Simulation summary

Task: estimate the hybrid DFT (HSE06) result for cubic perovskite strontium manganite.
Answer: calculated band gap 1.98 eV
In the lab, SrMnO3 (4H hexagonal perovskite, P63/mmc) shows a band gap of 2.5 eV (film, UV-Vis transmission).

Task: estimate the hybrid DFT (HSE06) result for K$_{4}$Pd$_{2}$TeSe$_{2}$S (Pmm2, no. 25).
Answer: calculated band gap 1.36 eV

Q: What does hybrid DFT (HSE06) give for KAl$_{2}$GeAs (P$\bar{3}$m1, no. 164)?
A: The calculated band gap is 0.65 eV.

Task: estimate the DFT (r2SCAN) result for Y2S3 (Immm).
Answer: calculated band gap 2.17 eV
In the lab, Y2S3 (monoclinic, P21/m) shows a band gap of 2.58 eV.

Q: What does TASK give for LiSbO$_{2}$ (C2/c, no. 15)?
A: The calculated band gap is 3.26 eV.

Q: What does r2SCAN+U give for Er2Mo2O7 (P21) (remark: 4f levels left out)?
A: The calculated band gap is 0.70 eV.

Q: What does hybrid DFT (HSE06) give for HgS (Pnma)?
A: The calculated band gap is 2.38 eV.
When HgS (cinnabar (alpha), P3121) is measured, the band gap is 2.1 eV (direct).

Q: What does hybrid DFT (HSE06) give for RbCaI3 (Pnma)?
A: The calculated band gap is 4.53 eV.

Task: estimate the r2SCAN+U result for PtVO$_{4}$ (I4$_{1}$md, no. 109).
Answer: calculated band gap 0.86 eV

Task: estimate the hybrid DFT (HSE06) result for Bi$_{4}$Ge$_{3}$Se$_{6}$S$_{6}$ (R3c, no. 161).
Answer: calculated band gap 2.15 eV

Q: What does hybrid DFT (HSE06) give for Li$_{3}$Hf$_{3}$Ta$_{2}$Co$_{5}$Ge$_{5}$ (R3m, no. 160)?
A: The calculated band gap is 1.72 eV.

Task: estimate the GW (G₀W₀@r2SCAN) result for magnesium orthostannate (Mg$_{2}$SnO$_{4}$) (P4$_{1}$22, no. 91).
Answer: calculated band gap 5.79 eV

Q: What does hybrid DFT (HSE06) give for Mg$_{2}$AlSbN$_{4}$ (I$\bar{4}$, no. 82)?
A: The calculated band gap is 3.31 eV.

Task: estimate the DFT (r2SCAN) result for GaMo4Se4S4 (F-43m).
Answer: calculated band gap 0.36 eV

Task: estimate the hybrid DFT (HSE06) result for SnWMo2O8 (Cm).
Answer: calculated band gap 2.25 eV

Q: What does hybrid DFT (HSE06) give for BaGa$_{4}$O$_{7}$ (C2/c, no. 15)?
A: The calculated band gap is 4.25 eV.

Task: estimate the hybrid DFT (HSE06) result for ScMgRuB6 (Pbam).
Answer: calculated band gap 0.00 eV

Task: estimate the r2SCAN+D4 result for Pt$_{6}$SbAsTe$_{2}$ (P2$_{1}$/m, no. 11).
Answer: calculated band gap 0.00 eV

Q: What does hybrid DFT (HSE06) give for CuAl$_{3}$SiAs$_{4}$Te (P1, no. 1)?
A: The calculated band gap is 1.66 eV.

Q: What does hybrid DFT (HSE06) give for Lu2Sn2O7 (P41212)?
A: The calculated band gap is 4.23 eV.

Task: estimate the hybrid DFT (HSE06) result for MgZn$_{4}$Se$_{5}$ (P3m1, no. 156).
Answer: calculated band gap 2.51 eV

Q: What does hybrid DFT (HSE06) give for Cu$_{4}$CdZnO$_{8}$ (F$\bar{4}$3m, no. 216)?
A: The calculated band gap is 1.46 eV.

Task: estimate the hybrid DFT (HSE06) result for LaGd$_{4}$Y$_{3}$O$_{8}$Te$_{2}$F$_{4}$ (P4mm, no. 99).
Answer: calculated band gap 2.00 eV

Task: estimate the hybrid DFT (HSE06) result for ZnSn$_{2}$Te (R3m, no. 160).
Answer: calculated band gap 0.62 eV

Q: What does hybrid DFT (HSE06) give for Na$_{2}$TlBi (Fm$\bar{3}$m, no. 225) (remark: without spin-orbit coupling)?
A: The calculated band gap is 0.34 eV.

Q: What does hybrid DFT (HSE06) give for cesium oxide (Cs$_{2}$O) (P4$_{2}$/mnm, no. 136)?
A: The calculated band gap is 1.09 eV.
In experiments on Cs2O (R-3m), the band gap is 2.0 eV (approximate).

Q: What does hybrid DFT (HSE06) give for kesterite copper magnesium tin selenide?
A: The calculated band gap is 0.97 eV.

Task: estimate the HSE06+D3 result for WTeSe (Pnma, no. 62) (spin-unpolarized).
Answer: calculated band gap 0.00 eV

Task: estimate the DD-r2SCANH result for norbergite-type Al$_{3}$BO$_{6}$.
Answer: calculated band gap 9.72 eV

Task: estimate the DD-RSH-CAM with spin-orbit coupling result for Hg$_{2}$Mo$_{2}$As$_{3}$PSe$_{4}$ (Pm, no. 6).
Answer: calculated band gap 0.99 eV

Q: What does hybrid DFT (HSE06) give for SnF3 (P42/mcm)?
A: The calculated band gap is 4.04 eV.

Task: estimate the DFT-PBEsol result for K$_{2}$LiAsO$_{4}$ (P2$_{1}$/c, no. 14).
Answer: calculated band gap 3.84 eV